DFT results

[r2SCAN+rVV10] Nb3S4 (space group No. 176): bulk modulus K = 99 GPa
[r²SCAN] YAl2ThO5N (space group No. 26): ρ = 7.30 g/cc, formation energy with respect to competing phases = 108 meV per atom, cohesive energy (E_coh) = 6.92 eV/atom
[r2SCAN+rVV10] Ga2SiS5 (space group No. 3): ρ = 3.21 g/cc, formation energy with respect to competing phases = 12 meV per atom, cohesive energy (E_coh) = 4.06 eV/atom
[vdW-DF-cx] SiS2 (space group No. 166): total magnetic moment per atom = 0.00 μ_B/atom
[r2SCAN+U+rVV10] Fe4SI6 (space group No. 5): formation energy = -0.36 eV/atom
[r²SCAN] Cu3ScO3 (space group No. 20): V/N = 12.3 Å³/atom
[r²SCAN] CaAg3 (space group No. 63): formation energy = -0.21 eV/atom
[r2SCAN+rVV10] Sc2S9 (space group No. 15): V/N = 23.2 Å³/atom
[r2SCAN+U] GaO(OH)·H2O (space group No. 1), NM calculation: formation energy = -1.38 eV/atom [experimental value: Ga(OH)3 (phase not stated): formation enthalpy = -964.4 kJ/mol (298 K)]
[r²SCAN] heazlewoodite (Ni3S2): V/N = 13.1 Å³/atom [experimental value: volume = 13.60 Å³/atom (diffraction)]
[r²SCAN] CsSr4YAs4 (space group No. 1), NM calculation: ρ = 3.46 g/cc, cohesive energy (E_coh) = 3.49 eV/atom
[r2SCAN+rVV10] CrHfO5 (space group C2/m): formation energy = -2.60 eV/atom
[r²SCAN] Ba2GaSbO6 (space group Fm-3m): r2SCAN-calculated ε_inf = 4.55
[r2SCAN+rVV10] In2AsN (space group P41212): V/N = 21.7 Å³/atom
[r2SCAN+DMFT at 600 K with a fixed double counting] MnFeAl4 (space group No. 123): magnetic-ion PDOS normalized to the total DOS at the poorer DMFT gap edge (0 when the gap is absent or determined by a wide band) = 0.00 %
[r2SCAN+rVV10] NaTlBr4 (space group P21/c), (111) surface: γ_surf = 0.19 J/m2